DFT results

Q: What does rigid-ion Morse (force field) give for ordered Mg0.5Zn0.5O (space group P-6m2) ((10-10)-plane biaxial strain: +1%)?
A: The volume is 11.1 Å³ per atom.

Task: estimate the r2SCAN+D4 result for Ga3AlPAs3 (space group P3m1) (+2% biaxial strain in the (0001) plane).
Answer: volume 22.6 Å³ per atom

Q: What does r2SCAN give for mercury tin sulfide (HgSnS) (space group Pmn2_1)?
A: The volume is 29.2 Å³ per atom.

Q: What does PBEsol give for ordered BeS0.5Te0.5 (space group I-42d) ((001)-plane biaxial strain: +2.4%)?
A: The volume is 18.2 Å³ per atom.

Task: estimate the r2SCAN result for titanium nitride (Ti2N) (space group P-31m).
Answer: volume 12.2 Å³ per atom
As measured, Ti2N (I41/amd) has a volume of 12.58 Å³/atom (diffraction).

Task: estimate the MS-B86bl result for Ti2VBi intermetallic (space group P4/mmm).
Answer: volume 17.8 Å³ per atom

Q: What does r2SCAN+SOC give for Sr2Ca2Zn2P2BiSb (space group Cm)?
A: The volume is 26.9 Å³ per atom.

Task: estimate the MS1 result for NiF3 (space group Pm-3m).
Answer: volume 12.9 Å³ per atom